DFT results

β-indium monoselenide, initial structure: P63/mmc by vdW-DF3-opt2 -> ΔHf -0.48 eV/atom; vs expt.: InSe (R3m): formation enthalpy -118 kJ/mol (at 298 K)